DFT results

HSE run on Rb6V2O7(O2) (P21) finished: calculated min. direct gap = 4.94 eV, calculated E_g (with SOC) = 4.91 eV
r²SCAN run on Al7O9 (C2/m) finished: enthalpy of formation = -2.97 eV/atom
r²SCAN run on TaNi4Bi (P4/nmm) finished: shear modulus μ = 42 GPa, E-modulus = 105 GPa
r²SCAN run on N3 Sb1 Th3 (P4_2/mnm, tetragonal) finished: volumetric mass density = 9.37 g/cc, energy relative to competing phases = 25 meV per atom, cohesive energy = 6.75 eV/atom
r²SCAN run on Hf5 N6 Ta1 (C2/m, monoclinic) finished: enthalpy of formation = -1.74 eV/atom
r2SCAN with the RPA's correction run on B4 Re3 (Cmcm, orthorhombic), neutral Re vacancy defect (Vac_Re) finished: vacancy formation energy for the most electropositive element with RPA correction = 4.85 eV
r2SCAN+U run on ilmenite-type MnGeO3 (R-3) finished: V/N = 10.5 Å³ per atom [experiment: MnGeO3 (Pbca): volume = 12.20 Å³/atom (diffraction)]
r2SCAN+rVV10 run on CsSc4O2N3 (R-3m) finished: enthalpy of formation = -2.49 eV/atom
r2SCAN+rVV10 run on K2B5C4N3 (Amm2) finished: enthalpy of formation = -0.56 eV/atom
r²SCAN run on WAs2 (C2/m) finished: incompressibility = 160 GPa
r2SCAN+rVV10 run on Ba7 Fe3 Ge1 K1 S16 (Pm, monoclinic) (remark: the magnetic order is undecided) finished: magnetization M = 0.14 μ_B/atom
r²SCAN run on Na2 O7 Sn3 (P-1, triclinic) finished: enthalpy of formation = -1.84 eV/atom
HSE run on Cd1 O4 Sr3 (Pm-3m, cubic) finished: calculated min. direct gap = 2.14 eV, calculated E_g (with SOC) = 1.86 eV, volumetric mass density = 5.67 g/cc, energy relative to competing phases = 36 meV per atom
r²SCAN run on B3 Fe1 (Pmm2, orthorhombic) finished: shear modulus μ = 207 GPa, E-modulus = 498 GPa
GGA-PBEsol run on N1 O47 Si15 Ta1 Ti8 (P1, triclinic) finished: V/N = 11.9 Å³ per atom
r²SCAN run on Ge3 O8 Zn2 (P4_332, cubic), (100) surface finished: ionization potential = 6.84 eV
r2SCAN+U run on Fe1 Mg6 Ni1 O8 (P4/mmm, tetragonal) finished: magnetization M = 0.00 μ_B/atom
r²SCAN run on Fe1 Si1 Sr1 (P4/nmm, tetragonal), spin polarisation off finished: V/N = 23.9 Å³ per atom
HSE run on LiNbO3-type NiTiO3 finished: V/N = 10.0 Å³ per atom [experiment: NiTiO3 (R-3): volume = 10.11 Å³/atom (diffraction)]
r2SCAN+rVV10 run on Al2 Sb1 Te1 (P-3m1, trigonal), neutral Te vacancy defect (Vac_Te), Te-rich growth conditions finished: energy of formation = 3.76 eV
r²SCAN run on Bi1 O3 Sb1 (P2_1/c, monoclinic) (remark: with spin-orbit coupling) finished: energy relative to competing phases = 71 meV per atom
r2SCAN+rVV10 run on tetragonal TlS (I4/mcm, tetragonal) finished: shear modulus μ = 15 GPa, E-modulus = 40 GPa
r²SCAN run on C11 Mo2 Nb10 (Cm, monoclinic) finished: V/N = 11.5 Å³ per atom
r²SCAN run on K2Ti3O6 (P21/m) finished: volumetric mass density = 3.64 g/cc, energy relative to competing phases = 58 meV per atom, cohesive energy = 5.82 eV/atom